r²SCAN predicts that AlOsMoLi (space group F-43m) (+1.2% biaxial strain in the (001) plane) (remark: without LO-TO splitting) has a highest-frequency Γ mode without LO–TO splitting of 471 1/cm.
r²SCAN predicts that Pd2Pt (space group P-3m1) (+2% biaxial strain in the (0001) plane) (remark: without LO-TO splitting) has a highest-frequency Γ mode without LO–TO splitting of 199 1/cm.
PET-OMat-S (machine-learned potential) predicts that Fe2La2O3S2 (space group I4/mmm) (remark: without LO-TO splitting) has a highest-frequency Γ mode without LO–TO splitting of 506 1/cm.
PET-OMat-S (machine-learned potential) predicts that zinc-blende GaN (space group F-43m) (at 8 GPa) (remark: without LO-TO splitting) has a highest-frequency Γ mode without LO–TO splitting of 548 1/cm. Experiment gives GaN (F-43m) at ambient pressure a highest zone-centre phonon of 552 cm⁻¹.
r²SCAN predicts that K4FrBr5 (space group Immm) (+3.6% uniaxial strain along [010], other dimensions held) (remark: without LO-TO splitting) has a highest-frequency Γ mode without LO–TO splitting of 141 1/cm.
LDA gives GaNaSi (space group P63/mmc) (remark: without LO-TO splitting) a highest-frequency Γ mode without LO–TO splitting of 405 1/cm.
LDA gives PtTe2 (space group P-3m1) (-1% uniaxial strain along [11-20]) (remark: without LO-TO splitting) a highest-frequency Γ mode without LO–TO splitting of 174 1/cm.
BEEF-vdW predicts that Al5Ni4Nb (space group P4/mmm) (remark: without LO-TO splitting) has a highest-frequency Γ mode without LO–TO splitting of 345 1/cm.
PBEsol gives MgTa2O6 (space group P42/mnm) (remark: without LO-TO splitting) a highest-frequency Γ mode without LO–TO splitting of 875 1/cm.
MACE-MPA-0+D3(BJ) (machine-learned potential) gives stannite HgCu2GeS4 (space group I-42m) (+1.12% shear strain between [001] and [110]) (remark: without LO-TO splitting) a highest-frequency Γ mode without LO–TO splitting of 351 1/cm.
PET-OMat-S+D3(BJ) (machine-learned potential) gives CdK2Cl2Br2 (space group I4/mmm) (remark: without LO-TO splitting) a highest-frequency Γ mode without LO–TO splitting of 259 1/cm.
r²SCAN predicts that CuIn4AlSe8 (space group P-42m) (remark: without LO-TO splitting) has a highest-frequency Γ mode without LO–TO splitting of 362 1/cm.
PBEsol predicts that KPN2 (space group Fd-3m) (remark: without LO-TO splitting) has a highest-frequency Γ mode without LO–TO splitting of 1318 1/cm.
rVV10 predicts that HgP2 (space group P63/mmc) (at 4 GPa) (remark: without LO-TO splitting) has a highest-frequency Γ mode without LO–TO splitting of 508 1/cm.
optPBE-vdW gives AlS (space group P63/mmc) (at 6 GPa) (remark: without LO-TO splitting) a highest-frequency Γ mode without LO–TO splitting of 522 1/cm.
HSE06 predicts that AlPd2Y (space group P63/mmc) (at 12 GPa) (remark: without LO-TO splitting) has a highest-frequency Γ mode without LO–TO splitting of 326 1/cm.
MACE-MPA-0 (machine-learned potential) gives Hf6N2O (space group P-31m) (remark: without LO-TO splitting) a highest-frequency Γ mode without LO–TO splitting of 472 1/cm.
LDA gives GaIrTiMg (space group F-43m) (remark: without LO-TO splitting) a highest-frequency Γ mode without LO–TO splitting of 345 1/cm.
r²SCAN gives CaBaAsBr (space group R-3m) (remark: without LO-TO splitting) a highest-frequency Γ mode without LO–TO splitting of 208 1/cm.
PBEsol predicts that PbTe2 (space group I4/mcm) (remark: without LO-TO splitting) has a highest-frequency Γ mode without LO–TO splitting of 168 1/cm.
HSE06+D3(BJ) gives ordered W0.5Mo0.5S1.75Se0.25 (space group P3m1) (remark: without LO-TO splitting) a highest-frequency Γ mode without LO–TO splitting of 502 1/cm.
r²SCAN gives Rh2Y2Mg (space group Immm) (at 6 GPa) (remark: without LO-TO splitting) a highest-frequency Γ mode without LO–TO splitting of 346 1/cm.
r²SCAN predicts that AlCsSe2 (space group Ama2) (on the lattice of CsAlTe2) (remark: without LO-TO splitting) has a highest-frequency Γ mode without LO–TO splitting of 402 1/cm.
HSE06 gives SnAg2Ni2Sb (space group P4mm) (on the lattice of Ag2Au2SnSb) (remark: without LO-TO splitting) a highest-frequency Γ mode without LO–TO splitting of 158 1/cm.